Computed values

DFT (PBEsol) run on TiHf2NbO8 (P2), uniaxial strain ε = -1.5% along [010] finished: longest O bond length in the first coordination shell = 2.101 Å, mean transverse normal strain = 0.674 %
DFT (PBE) run on Ru7Ni3 (Amm2), -0.8% biaxial strain in the (100) plane finished: longest Ni bond length in the first coordination shell = 2.669 Å, ε⊥ (normal to the (100) plane) = 0.467 %
DFT (PBEsol) run on ordered W0.5Mo0.5Ge0.5Si1.5 (Cm), uniaxial strain ε = +1.5% along [100] finished: calculated energy gap = 0.00 eV
MACE-MPA-0 (machine-learned potential) run on wurtzite cadmium selenide, uniaxial strain ε = -3% along [0001] finished: average volume per atom = 29.9 Å^3/atom [observed: unstrained CdSe (P63mc): volume 28.05 Å³/atom (diffraction)]